Calculated properties

Q: What does Stillinger-Weber (force field) give for Cd5ZnS2Se4 [P3m1]?
A: The bulk modulus is 58 GPa.

Q: What does PET-OMAD-S (machine-learned potential) give for ordered Sc0.8In0.2N [R-3m]?
A: The bulk modulus is 197 GPa.

Task: estimate the PET-OMAD-S (machine-learned potential) result for Nb.
Answer: bulk modulus 147 GPa
As measured, Nb (Im-3m) has a bulk modulus of 171 GPa (bcc).

Task: estimate the DFT (PBEsol) result for ordered YSc2.5In0.5N4 [P4/mmm].
Answer: bulk modulus 194 GPa

Q: What does DFT (PBEsol) give for cubic GeTe [Fm-3m]?
A: The bulk modulus is 57 GPa.
Measurements on GeTe (rhombohedral, R3m) find a bulk modulus of 38.7 GPa (ceramic, 300 K, derived from ultrasonic sound velocities).

Q: What does DFT (PBEsol) give for ordered GeS0.25Se0.5Te0.25 [Pmmm]?
A: The bulk modulus is 64 GPa.

Task: estimate the MACE-MPA-0 (machine-learned potential) result for WNb3C2N2 [Pm].
Answer: bulk modulus 337 GPa

Q: What does DFT (PBE) give for Sc3BSn [Pm-3m]?
A: The bulk modulus is 83 GPa.

Task: estimate the PET-OMat-S (machine-learned potential) result for Rb4CrPtF12 [R-3m].
Answer: bulk modulus 16 GPa

Task: estimate the MACE-MPA-0 (machine-learned potential) result for AuCuSi4Sn4 [C2].
Answer: bulk modulus 61 GPa

Q: What does PET-OMat-S (machine-learned potential) give for CrCuInAl [P4mm] (remark: not the ground state)?
A: The bulk modulus is 97 GPa.

Task: estimate the DFT-LDA result for In3AlO6 [R3].
Answer: bulk modulus 192 GPa

Q: What does PET-OMAD-S+D3(BJ) (machine-learned potential) give for ZrPtS4 [P2/c]?
A: The bulk modulus is 48 GPa.

Q: What does SevenNet-0 (machine-learned potential) give for GaIn3As4 [Pmm2]?
A: The bulk modulus is 45 GPa.

Q: What does MACE-MPA-0 (machine-learned potential) give for NaSrGa6 [P4/mmm]?
A: The bulk modulus is 35 GPa.

Task: estimate the PET-OMat-S (machine-learned potential) result for Na2Zn2CSe [P4mm].
Answer: bulk modulus 42 GPa

Q: What does MACE-MPA-0 (machine-learned potential) give for SrSn3 [Pm-3m] (on the lattice of SrPb3)?
A: The bulk modulus is 24 GPa.

Q: What does DFT (PBEsol) give for La2GeSiO7 [Cm]?
A: The bulk modulus is 108 GPa.

Task: estimate the SevenNet-l3i5+D3(BJ) (machine-learned potential) result for GaNO4 [I-4] (on the lattice of AlNO4).
Answer: bulk modulus 51 GPa

Task: estimate the PET-OMAD-S (machine-learned potential) result for SnSi4C5 [R3m].
Answer: bulk modulus 191 GPa

Q: What does DFT (PBE) give for CaMgNb2P4 [P4/mmm]?
A: The bulk modulus is 110 GPa.

Q: What does DFT (PBE) give for Al2AsP [R-3m]?
A: The bulk modulus is 91 GPa.

Q: What does MACE-MPA-0 (machine-learned potential) give for B2 AgMg (on the lattice of AgCd)?
A: The bulk modulus is 48 GPa.
As measured, unstrained AgMg (beta', Pm-3m) has a bulk modulus of 68.6 GPa (single crystal, 77 K, from single-crystal elastic constants).

Q: What does PET-OMat-S (machine-learned potential) give for MnFe [Pm-3m]?
A: The bulk modulus is 221 GPa.